Calculations on In₄P₃As (space group Amm2, #38) with PBEsol yield a lowest optical phonon frequency at Γ (imaginary shown as negative) of 46.88 cm⁻¹.
Calculations on K4ZnSbAs (space group R3m) with PBE (remark: doubtful) yield an orientationally averaged electronic relative permittivity εr,∞ of 5.205.
Calculations on Hf₃ZrCN₃ (space group R3m, #160) with PBEsol yield a density of electronic states g(E) within roughly 0.2 eV on either side of the Fermi level of 0.291 states/eV per atom.
Calculations on cubic BaSnO3 (space group Pm-3m) with MACE-MPA-0 (machine-learned potential) yield a Hill-averaged shear modulus GH of 83.01 GPa, an aggregate Young's modulus Y (VRH) of 206.1 GPa, a C11 of 246.6 GPa, a C12 of 76.01 GPa, a C44 of 81.51 GPa and a Poisson's ratio νH in the Hill approximation of 0.241. Experimentally, it has a shear modulus of 99.9 GPa (cubic, ceramic, 298 K, about 95% dense), a Young's modulus of 244 GPa (cubic, ceramic, 298 K, about 95% dense) and a Poisson's ratio of 0.221 (polycrystal, 95% dense, ultrasonic pulse-echo).
Calculations on Al₄PAs₃ (space group Pmm2, #25) with PET-MAD-S 1.6+D3(BJ) (machine-learned potential) yield a Hill-averaged shear modulus GH of 42.04 GPa, an aggregate Young's modulus Y (VRH) of 105.7 GPa, a Poisson's ratio νH in the Hill approximation of 0.257, a theoretical Vickers hardness (Hv, empirical model) of 6.348 GPa, a longitudinal wave speed cL in a polycrystal of 6.119 km s⁻¹ and a transverse acoustic velocity vT in polycrystalline form of 3.499 km s⁻¹.
Calculations on delta-HAlO₂ (space group Pnnm, #58) with PBE0 yield a theoretical E_gap of 8.69 eV.
Calculations on ZrTaGe₂ (space group Pmmm, #47) with PBE yield a density of electronic states g(E) within roughly 0.2 eV on either side of the Fermi level of 0.517 states/eV per atom and a mean Fermi velocity ⟨vF⟩ of 5.771 10⁵ m/s.
Calculations on Sr₂RuSnO₆ (space group P4/mmm, #123) (P = 8 GPa) with r2SCAN (remark: not the ground state) yield a density of electronic states g(E) within roughly 0.2 eV on either side of the Fermi level of 0.178 states/eV per atom.
Calculations on BiAlO₃ (space group R3m, #160) (P = 7.5 GPa) with PBE yield a mean atomic volume of 10.8 Å3/atom.
Calculations on 4H-zinc sulphide (-0.75% (0001) biaxial strain) with PBE+D3(BJ) yield an E(ε) − E(0) of 0.855 meV per atom and a mean in-plane stress σ∥ (positive = tensile) of -0.847 GPa.
Calculations on Cd₂Si₂P₃I₃ (space group Cm, #8) (P = 4 GPa) with rev-vdW-DF2 yield a lattice parameter a of 19.73 Å, a lattice parameter b of 3.667 Å, a unit-cell parameter c of 6.305 Å, a theoretical density of 5.622 g cm⁻³, a mean nearest-neighbour (NN) spacing of 2.591 Å and a distance from silicon to the closest atom in its first coordination shell of 2.351 Å.
With LDA, we obtain for MgPb₄Se₃Te₂ (space group Cm, #8) (remark: doubtful: it includes the strain energy of another functional's geometry) an E_f of -0.58 eV atom⁻¹.
Calculations on HfZr₃Au₆In₆ (space group I4̄2m, #121) (-1.6% (001) biaxial strain) with r2SCAN (remark: doubtful) yield an E(ε) − E(0) of 5.461 meV per atom.
With SevenNet-0 (machine-learned potential), we obtain for CoAgCu₆ (space group P4/mmm, #123) (-1% (001) biaxial strain) a mean atomic volume of 12.5 Å3/atom.
With PBE, we obtain for Co5Ni2Cu (space group P3m1) (on the lattice of Co5Ag2Cu) a net spin moment of 1.21 μB per atom.
Calculations on Hf₃GeO₈ (space group Cm, #8) with PBE yield a theoretical density of 7.398 g cm⁻³, a mean nearest-neighbour (NN) spacing of 1.948 Å, a lattice parameter a of 12.88 Å, a lattice parameter b of 3.909 Å, a unit-cell parameter c of 6.875 Å and a cell angle beta (conventional cell) of 107.3 degrees.
With PBEsol, we obtain for W₂NbGeSi₅ (space group I4mm, #107) a mean atomic volume of 13.9 Å3/atom.
Calculations on MgZnSe2 (space group R3m) with PET-OMat-S+D3(BJ) (machine-learned potential) yield a lowest optical phonon frequency at Γ (imaginary shown as negative) of 49.02 cm⁻¹.
With MACE-MPA-0 (machine-learned potential), we obtain for ScCuOSe (space group Pmm2) (on the lattice of ScCuOTe) (remark: doubtful: it relaxed to a cell whose proportions differ from the given one's by over 8%; without LO-TO splitting) a highest optical phonon frequency at Γ of 362 cm⁻¹.
With PBE, we obtain for Ti₄B₃C (space group Pm, #6) a lattice parameter a of 4.537 Å, a lattice parameter b of 2.985 Å, a unit-cell parameter c of 6.065 Å, a theoretical density of 4.769 g cm⁻³, a mean nearest-neighbour (NN) spacing of 2.045 Å and a cell angle beta (conventional cell) of 90.00 degrees.
With PBEsol, we obtain for MgGeO2 (space group Amm2) (at 5 GPa) a mean atomic volume of 11.0 Å3/atom.
Calculations on Si2CGe (space group P3m1) (+3% biaxial strain in the (0001) plane) with r2SCAN yield a density of electronic states g(E) within roughly 0.4 eV on either side of the Fermi level of 0.129 states/eV per atom.
With PBEsol, we obtain for Hf₂GeSiO₈ (space group I4̄, #82) (uniaxial [100] strain of +3%, laterally clamped) (remark: doubtful) an E(ε) − E(0) of 11.21 meV per atom.
With LDA, we obtain for chromium sulfur bromide (space group Pmmn, #59) (P = 4 GPa) a mean atomic volume of 18.8 Å3/atom.